Simulation summary

At the PBE+D3(BJ) level, WMoS3Te [Pmn2_1, No. 31] shows a volume of 19.1 Å³ per atom.

According to optB88-vdW, a ScGaAlN3(010) slab [Imm2, No. 44] (4.4 Å film) (remark: doubtful: it includes the strain energy of another functional's geometry) has a surface energy of 1.26 J/m².

At the PBE level, Ga3AlN4 [Cm, No. 8] shows a volume of 11.5 Å³ per atom.

According to PET-MAD-S 1.6 (machine-learned potential), RuC2 [Pmmn, No. 59] has a volume of 9.5 Å³ per atom.

At the PBE level, Al substituting for Si in Be2SiGeAs4 [I-4] (1 in 5) shows a substitution energy of -0.07 eV.

According to WC, a HfC(0001) slab [P6_3/mmc, No. 194] (9.3 Å film) has an electron affinity of 3.61 eV.

At the LDA level, a thin film exposing the (10-10) face of AlAs (about 14 Å thick, with P for the outermost As) shows an ionization potential of 5.63 eV.

At the PBE level, the (010) surface of Hf4CN [Cmmm] (7.5 Å film) shows a density of states within about 0.2 eV of the Fermi level of 0.814 states/eV per atom.

According to MS2, Te17I [C2, No. 5] has a theoretical gap between filled and empty levels of 0.000 eV.

According to PBE, a Ga2PSb(11-20) slab [P3m1, No. 156] (8.3 Å film) has an ionization potential of 4.94 eV.

According to PET-MAD-S 1.6 (machine-learned potential), a Th2Al(101) slab [I4/mcm, No. 140] (6.7 Å film) has a surface energy of 1.28 J/m².

In experiments on BN (cubic, F-43m), the electron affinity is -0.3 eV. According to r²SCAN, a sheet of BN [P-6m2] (1 layer) has an electron affinity of 0.81 eV.

According to LDA, CsK3Ag4O4 [Imm2, No. 44] has a mean electron mass of 0.54 electron masses.

At the r²SCAN level, a neutral Si monovacancy (V(Si)) in ThFe2CSi [Cmcm, No. 63] (30-atom cell, from the pure elements) (remark: doubtful: it includes the strain energy of another functional's geometry) shows a defect formation energy of 1.94 eV.

According to RPBE+D3, LiAu3 [Pm-3m] (remark: doubtful) has a density of states within about 0.2 eV of the Fermi level of 0.255 states/eV per atom.

According to vdW-DF-cx, a sheet of In3GaSe3S has an electron affinity of 4.61 eV.

According to SevenNet-0 (machine-learned potential), RhCo2 [P-3m1, No. 164] has a shear modulus (Hill average) of 68.75 GPa, a Young's modulus (Hill average) of 189.2 GPa, an elastic constant C11 of 380.8 GPa, an elastic constant C12 of 258.2 GPa, an elastic constant C13 of 164.3 GPa and an elastic constant C33 of 364.7 GPa.

At the revPBE level, Si2CGe [P3m1, No. 156] shows a density of states within about 0.4 eV of the Fermi level of 0.187 states/eV per atom.

In the lab, BiVO4 (I41/amd) shows a volume of 14.63 Å³/atom (diffraction). According to PBE, zircon-type BiVO4 has a volume of 14.8 Å³ per atom.

According to MACE-MPA-0+D3(BJ) (machine-learned potential), the (001) surface of CdSb [Pbca] (12.8 Å film) has a surface energy of 0.51 J/m².

At the rev-vdW-DF2 level, As on the S site (As(S)) (4-fold site) in a sheet of SrBiS2F (25% As) (remark: doubtful) shows a work function of 5.40 eV.

When Al4SiO8 (mullite, Pbam) is measured, the band gap is 7.7 eV (single crystal, 2:1-mullite). At the HSE06@PBE level, Al4SiO8 [C2/m, No. 12] shows a theoretical widest gap near the Fermi level of 6.382 eV and a theoretical gap between filled and empty levels of 6.382 eV.

According to PBE, Co2AlO4 [Fd-3m] has a largest spin moment on one atom of 2.745 μB.

At the PBEsol level, cubic BaPbO3 (remark: doubtful) shows a density of states within about 0.4 eV of the Fermi level of 0.111 states/eV per atom.